Ag2SbAlSe4 (I-4, tetragonal)
functional: r2SCAN
mean atomic volume: 27.8 Å³ per atom

GeNb3C3Sn (R3m, rhombohedral)
functional: PET-OMAD-S (machine-learned potential)
K_0: 147 GPa

ScRhGa5 (P4/mmm, tetragonal)
functional: HSE06
K_0: 104 GPa

In6P4SbAs (Cm, monoclinic), biaxial ε_∥ = -3%, (010) plane
functional: PBEsol
lowest optical phonon frequency at Γ (imaginary shown as negative): 26.52 1/cm

Hf3Ti3MoW2Cu3 (Imm2, orthorhombic)
functional: r2SCAN
mean atomic volume: 16.2 Å³ per atom

N (C2/c)
functional: HSE06+D3(BJ)
remark: doubtful: it relaxed to a cell whose proportions differ from the given one's by over 8%; without LO-TO splitting
ω_max(Γ): 2557 1/cm
lab value: N2 (Pa-3): highest zone-centre phonon = 2328 cm⁻¹ (Raman)

Mn2CoIn (F-43m, cubic), biaxial ε_∥ = -0.5%, (111) plane
functional: PBEsol
remark: not the ground state
mean atomic volume: 13.8 Å³ per atom

chalcopyrite zinc silicon diarsenide
functional: evGW0@r²SCAN
calculated minimum direct band gap: 1.685 eV
lab value: smallest direct gap = 2.13 eV (chalcopyrite, 300 K, A transition, pseudodirect material)

Cd2Sn2PSb3 (C2, monoclinic)
functional: HSE06
electron band mass: 0.03 m0

Al5P4As (R3m, rhombohedral)
functional: HSE06
calculated minimum direct band gap: 3.137 eV

TiSnS2Se2 (Pm, monoclinic)
functional: r²SCAN+D3(BJ)
shortest Sn–neighbor distance in the first coordination shell: 2.569 Å
longest Sn bond length in the first coordination shell: 2.686 Å

gold monosulfide (AuS) (C2/m, monoclinic), biaxial ε_∥ = -0.75%, (100) plane
functional: HSE06+D3
mean atomic volume: 22.5 Å³ per atom